Calculated properties

GW (G0W0@PBE) predicts that SnHfS₂Se₂ [P3m1] (uniaxial strain ∥ [112̄0]: -2.25%, transverse dimensions constant) has a calculated band gap of 1.18 eV. GGA-PBEsol predicts that ordered Cd₀.₇₅Mg₀.₂₅Te [Cmmm] has a calculated band gap of 0.00 eV. LAK gives Al₄PtCuCo₂ [P1] (uniaxial [001] strain of +1.6%) a calculated band gap of 0.00 eV. In the lab, unstrained CuGa0.5Al0.5O2 (alloy, R-3m) shows a band gap of 2.84 eV (optical absorption). PBE0 predicts that ordered CuGa₀.₅Al₀.₅O₂ [P3̄m1] ((0001) plane strained biaxially by +2%) has a calculated band gap of 3.32 eV. As measured, CdS (F-43m) has a band gap of 2.42 eV (sphalerite, 298 K). PBE0 gives zinc blende CdS a calculated band gap of 2.72 eV. rSCAN predicts that BaSrZr2O6 [P4/mmm] (at 6 GPa) has a calculated band gap of 3.86 eV. Measurements on MoB (β, Cmcm) at ambient pressure find a band gap of 0 eV (metallic, no gap). GGA-PBEsol gives beta-MoB [Cmcm] (at 10 GPa) a calculated band gap of 0.00 eV. As measured, MgSe (zinc blende, F-43m) has a band gap of 4.05 eV (300 K). GW (G0W0@PBE) predicts that wurtzite MgSe [P6₃mc] has a calculated band gap of 3.93 eV. PBE+U predicts that PdNaKF₄ [Fmm2] (same cell size and shape as KNaNiF₄) has a calculated band gap of 0.00 eV. HSEsol gives TiSi₃O₈ [Cmmm] a calculated band gap of 3.50 eV. r2SCAN+rVV10 gives cubic perovskite MoPbO₃ [Pm3̄m] (at 6 gigapascals) a calculated band gap of 0.00 eV. In experiments on unstrained ZnO (P63mc), the band gap is 3.37 eV (powder, 10 K, photoluminescence). GW (G0W0@PBE) predicts that wurtzite ZnO [P6₃mc] ((0001) plane strained biaxially by +1.5%) has a calculated band gap of 2.04 eV.